Computed values

* cubic ZrIr4Ga (F-43m): PET-OMat-S (machine-learned potential) E_form -0.3 eV/atom
* tetragonal GeHf5N8 (I-4): r²SCAN harmonic average of the effective mass of holes over crystal directions 3.111 m0
* cubic MgAgZn2 (Fm-3m), 8 GPa: PBEsol mean density of states in a window of roughly ±0.2 eV centred on E_F 0.212 states/eV per atom, Fermi-surface average of v_F 12.93 10⁵ m/s
* Ge9C (Cm), -1.5% biaxial strain in the (010) plane: PET-MAD-S 1.6 (machine-learned potential) atomic volume 20 Å3/atom
* tetragonal BaCdPF (P4/nmm), +4.5% (001) biaxial strain, out-of-plane dimension fixed: MACE-MPA-0 (machine-learned potential) strain-induced change in total energy 27.54 meV atom⁻¹, average in-plane normal stress (+ tensile, − compressive) 3.831 GPa
* orthorhombic Rb6Cl5Br (Cmmm): PET-OMAD-S (machine-learned potential) bulk modulus K 19 GPa
* cubic MnFeCoIn (F-43m): PET-OMat-S (machine-learned potential) atomic volume 13 Å3/atom
* trigonal BeZnS2 (P3m1): PBEsol harmonic average of the effective mass of holes over crystal directions 0.547 m0
* sinoite (disilicon dinitride oxide), uniaxial [010] strain of +2.4%, laterally clamped: PBE0@PBE calculated smallest valence-to-conduction band gap at the same k-point 7.012 eV
* orthorhombic Sm3Fe4Si4 (Immm): PBE a-axis lattice constant 4.185 Å, unit cell dimension b 6.582 Å, unit cell dimension c 13.64 Å
* perovskite InCrO3: HSE06 (remark: not the ground state) net magnetic moment μ 0.6 μB per atom
* monoclinic Cd2CrMnF10 (P21/c): PBE+U largest single-site spin moment (m_max) 3.840 μB
* wurtzite zinc sulfide, uniaxial [0001] strain of +1%, laterally clamped: MS2 strain-induced change in total energy 0.646 meV atom⁻¹, tension-positive uniaxial stress 1.455 GPa
* tetragonal arsenic pentafluoride (AsF5) (I4/m), 0.5 GPa: LDA (remark: doubtful: it relaxed to a cell whose proportions differ from the given one's by over 8%) atomic volume 11 Å3/atom [experiment: AsF5 (P63/mmc) at ambient pressure: volume 15.42 Å³/atom (diffraction)]
* rhombohedral GST124 (GeSb2Te4) (R-3m), -1.2% (0001) biaxial strain: r²SCAN (remark: doubtful) mean density of states in a window of roughly ±0.2 eV centred on E_F 0.310 states/eV per atom
* ZrNF (P4/nmm): PBEsol atomic volume 12 Å3/atom
* hexagonal TaCr2 (P63/mmc), +1.2% (11-20) biaxial strain: PBE calculated band gap E_g 0.0 eV
* orthorhombic magnesium metasilicate (MgSiO3) (Imm2), initial space group Imm2: SevenNet-0 (machine-learned potential) lowest optical-branch frequency at the BZ center (negative for an imaginary mode) 169.1 1/cm
* B2 ScRu (Pm-3m): PBEsol atomic volume 16 Å3/atom [experiment: volume 16.43 Å³/atom (diffraction)]
* tetragonal Hf2ZrTi2N5 (I4/mmm), +0.75% (001) biaxial strain: PBEsol (001) out-of-plane strain -0.315 %
* orthorhombic RuW2NbO8 (Cmmm), ε_[001] = +4.5%, uniaxial: PBEsol strain-induced change in total energy 16.58 meV atom⁻¹, tension-positive uniaxial stress 10.26 GPa
* monoclinic vanadium diphosphide (VP2) (C2/m): PBEsol E_form -0.7 eV/atom
* AlB2-type niobium diboride (P6/mmm), +1.2% (0001) biaxial strain: PET-OMAD-S (machine-learned potential) (remark: without LO-TO splitting) top zone-centre optical mode 732 1/cm
* tetragonal ordered Zr0.5Ti0.5O2 (I-4m2), at the lattice parameters of HfZrO4: HSE06 calculated band gap E_g 3.6 eV [experiment: unstrained Zr0.5Ti0.5O2 (alloy, Pbcn): band gap 3.65 eV (diffuse reflectance at room temperature)]